crystal	symmetry	case	functional	remark	result	experimental value
Nb2 Ru1 Ta2(101) surface	I4/mmm	thickness t = 9.4 Å	DFT-PBEsol	-	electron work function 3.56 eV	-
Cl2 Co2 O3 Te1	-	oxygen-site selenium (SeO) (site 2 of 2) in a sheet, 1-in-12 replacement	HISS	-	theoretical largest gap near E_F 3.335 eV; theoretical energy separation between the highest filled and lowest empty states 3.335 eV; net spin magnetic moment per cell 24 μ_B; largest local spin magnetic moment μ_spin 2.677 μ_B	-
Al2 Hf2 Ni3 Pd1(112̄0) surface	P3m1	thickness t = 4.1 Å	PET-OMat-S (machine-learned potential)	-	surface formation energy 1.84 J m-2	-
In1 Pd1 U1	P6̄2m	-	HSE12	-	theoretical electronic band gap 0.00 eV	band gap 0 eV (a metal, no gap)
SiGe3C4	Amm2	-	N12	-	effective mass of electrons 0.35 m₀	-
As11 Ga6 In6 P1	Amm2	-	DFT-r2SCAN	-	heat of formation -0.33 eV per atom	-
Bi1 La3 Se2	P3̄m1	-	r²SCAN+D3(BJ)-ATM	-	volume 30.8 A^3/atom	-
As1 Ca1 H1 Zn1(112̄0) surface	R3̄m	thickness t = 4.1 Å	DFT-HSE06	-	theoretical minimum direct band gap 2.802 eV	-
Sb2 Se2 Te1	R3m	tellurium-site chlorine (ClTe), 1-in-7 replacement	rVV10	-	substitution energy E_sub -0.56 eV	-
Hf1 Mn1	Fd3̄m	hafnium-site molybdenum (MoHf), 1-in-12 replacement	DFT-PBEsol	doubtful	a-axis length 11.40 angstrom; average distance from the dopant site to its 14 nearest neighbors 2.944 angstrom; change in average atomic volume -1.139 %	-
Ca1 Sb1(101̄0) surface	P6₃/mmc	thickness t = 8.2 Å	HISS	-	theoretical electronic band gap 0.38 eV	-
Sr2RuCoSi2	P-4m2	-	PBEsol+DMFT	-	maximum PM-phase persistent d-shell moment 0.083 μ_B; maximum equal-time d-shell moment 1.376 μ_B; QP mass enhancement 1.085	-